DFT results

| Crystal | Space group | Functional | Volume per atom [A^3/atom] | expt. |
|---|---|---|---|---|
| SrGa2As2O7 | R32 | HSE06+D3 | 15.8 | - |
| Sr2FeSbO6 | C2/m | r2SCAN+rVV10 | 12.4 | - |
| CoTa2Si2 | C2/m, No. 12 | DFT-LDA | 13.5 | - |
| In3AsTe3 | Cm | HSEsol | 32.8 | - |
| m = 4 monophosphate tungsten bronze W2O8P | - | r2SCAN meta-GGA | 13.9 | volume = 13.69 Å³/atom (diffraction) |
| Fe5Ge2 | R-3m, No. 166 | r2SCAN meta-GGA | 12.4 | - |
| BeCd3Mg8S12 | P1, No. 1 | r2SCANh | 22.4 | - |
| WV3Sb4O20 | P2, No. 3 | r2SCAN+rVV10 | 12.3 | - |
| IrCeGeO | P4/nmm, No. 129 | r2SCAN meta-GGA | 17.3 | - |
| Cu2Ir | P-3m1, No. 164 | r2SCAN meta-GGA | 12.6 | - |
| Ta2NbIr | Fm-3m | r2SCAN meta-GGA | 16.7 | - |
| IrNiO4 | P2/c, No. 13 | r2SCAN meta-GGA | 9.9 | - |
| Rb2KInCl6 | Fm-3m | r2SCAN+rVV10 | 31.3 | - |
| GaInZnSe4 | I-4, No. 82 | r2SCAN+rVV10 | 25.2 | - |
| Bi9In6K11 | P-1, No. 2 | r2SCAN+rVV10 | 36.1 | volume = 36.54 Å³/atom (diffraction) |
| GaGeSb | P-3m1, No. 164 | r2SCAN+rVV10 | 26.6 | - |